First-principles data

Task: estimate the PBEsol result for α-Sn (space group Fd-3m) (+1% uniaxial strain along [111]).
Answer: volume per atom 35.1 Å³/atom
Measurements on unstrained Sn (Fd-3m) find a volume of 34.19 Å³/atom (diffraction).

Q: What does r²SCAN give for Al2PAs (space group P-4m2) (-1% biaxial strain in the (001) plane)?
A: The calculated lowest direct bandgap is 1.823 eV.

Task: estimate the vdW-DF-cx result for fluorite-type LuH₂ (space group Fm-3m, No. 225) (biaxially strained by +2.25% in the (001) plane) (remark: without LO-TO splitting).
Answer: highest-frequency Γ mode without LO–TO splitting 1201 cm^-1
Experiment gives unstrained LuH2 (Fm-3m) a highest zone-centre phonon of 1200 cm⁻¹ (powder, Raman spectroscopy).

Task: estimate the PBEsol result for alpha-Ti.
Answer: θ_D from the mean sound velocity 402.2 K
When Ti (P63/mmc) is measured, the Debye temperature is 415 K (α, A3).

Task: estimate the GW (G0W0 from PBE) result for K₂S (space group Fm-3m, No. 225).
Answer: calculated band gap 4.22 eV

Task: estimate the PBE result for TaMo₂B₆ (space group R-3m, No. 166).
Answer: near-Fermi-level density of states (DOS, window half-width ≈ 0.4 eV) 0.374 states/eV per atom

Task: estimate the PBEsol result for Mg₄H₃F₅ (space group Imm2, No. 44).
Answer: enthalpy of formation -2.29 eV per atom

Q: What does PET-OMAD-S (machine-learned potential) give for Au (at 6 GPa)?
A: The bulk modulus B_0 is 197 GPa.
In the lab, Au (fcc, Fm-3m) at ambient pressure shows a bulk modulus of 167 GPa (ultrasonic).

Q: What does PBEsol give for NiAs-type PtSn (space group P6₃/mmc, No. 194) (at 2 GPa)?
A: The bulk modulus B_0 is 158 GPa.

Q: What does PBEsol give for VNbN₂ (space group P-6m2, No. 187)?
A: The density is 7.466 g/cc, the average nearest-neighbor distance ⟨d_NN⟩ is 2.109 angstrom, the a-axis length is 2.837 angstrom, the unit cell dimension c is 5.485 angstrom and the average nearest-neighbor distance at the 6-coordinate V site is 2.081 angstrom.

Task: estimate the PBEsol result for B2AsSb (space group P-4m2).
Answer: volume per atom 15.6 Å³/atom

Task: estimate the PBEsol result for Ca₄SO₃ (space group Pm-3m, No. 221).
Answer: total (electronic + ionic) dielectric constant 104.3

Q: What does PBEsol give for Zn3CdSe4 (space group Cm)?
A: The bulk modulus B_0 is 61 GPa.

Q: What does PBEsol give for ordered In₀.₂₅Ga₀.₅Al₀.₂₅As (space group I-42m, No. 121)?
A: The volume per atom is 24.0 Å³/atom.

Q: What does PBEsol give for SrZn5 (space group P6/mmm)?
A: The volume per atom is 17.8 Å³/atom.
Experiment gives SrZn5 (Pnma) a volume of 19.59 Å³/atom (diffraction).

Task: estimate the GFN1-xTB (tight binding) result for zinc-blende BeSe (space group F-43m, No. 216) ([111] axis strained uniaxially by -0.75%).
Answer: volume per atom 16.9 Å³/atom

Task: estimate the AM05 result for B2 YCu.
Answer: volume per atom 19.6 Å³/atom

Q: What does PBE give for TaAgCo₂ (space group P4/mmm, No. 123) (at the lattice parameters of TaRuCo₂)?
A: The net magnetic moment μ is 0.00 μB/atom.

Q: What does PBEsol give for CaSTe4 (space group Cmcm)?
A: The enthalpy of formation is -0.34 eV per atom.

Task: estimate the GW (G0W0 from PBE) result for rock-salt MgS (space group Fm-3m) (+3% shear strain between [110] and [001]).
Answer: calculated lowest direct bandgap 5.069 eV

Task: estimate the PBEsol result for RuPd (space group P4/mmm).
Answer: volume per atom 13.9 Å³/atom

Task: estimate the PBEsol result for cubic BAs (space group F-43m, No. 216) (biaxially strained by +2% in the (001) plane).
Answer: calculated band gap 0.67 eV
In experiments on unstrained BAs (zincblende, F-43m), the band gap is 1.82 eV.

Q: What does PBEsol give for IrCuAl₂ (space group P4/mmm, No. 123) (at the lattice parameters of NiCuAl₂) (remark: doubtful)?
A: The electron-phonon coupling strength λ is 0.322.

Task: estimate the PBEsol result for ordered ZnS₀.₅Se₀.₅ (space group P-4m2, No. 115) (biaxially strained by +4.5% in the (001) plane).
Answer: calculated lowest direct bandgap 1.276 eV

Q: What does HSE06 give for orthorhombic FeSe₂ (remark: doubtful: the k-points may have missed a band edge, or a crossing of bands)?
A: The calculated band gap is 1.59 eV.
As measured, FeSe2 (Pnnm) has a band gap of 1.0 eV (orthorhombic).

Q: What does PBE0 give for Sc₂AlN₃ (space group P-3m1, No. 164) (biaxially strained by +2% in the (10-10) plane)?
A: The calculated band gap is 2.20 eV.

Q: What does PBEsol give for CdMgSSe (space group P3m1) (remark: doubtful)?
A: The c-axis coefficient of thermal expansion (CTE) at 300 K is 0.841 ppm/K.

Q: What does PBEsol give for ordered Ga₀.₂₅Al₀.₇₅N (space group P-4m2, No. 115) ([001] axis strained uniaxially by +1%)?
A: The bulk modulus B_0 is 196 GPa.

Q: What does AM05 give for w-BN (space group P63mc)?
A: The volume per atom is 5.9 Å³/atom.
Measurements on BN (F-43m) find a volume of 5.91 Å³/atom (diffraction).

Task: estimate the PBE result for zinc-blende InP (space group F-43m) (-1.5% uniaxial strain along [001]).
Answer: electron effective mass m* 0.05 m0
Experiment gives unstrained InP (F-43m) an electron mass of 0.0788 m_e (4.2 K, far-infrared cyclotron resonance).

Q: What does PBEsol give for Hf2NbCN2 (space group P3m1)?
A: The frequency of the lowest Γ-point optical mode (negative values denote imaginary frequencies) is 105.4 cm^-1.

Q: What does PBEsol give for spinel CdAl₂S₄?
A: The volume per atom is 19.2 Å³/atom.
Experiment gives CdAl2S4 (I-4) a volume of 22.82 Å³/atom (diffraction).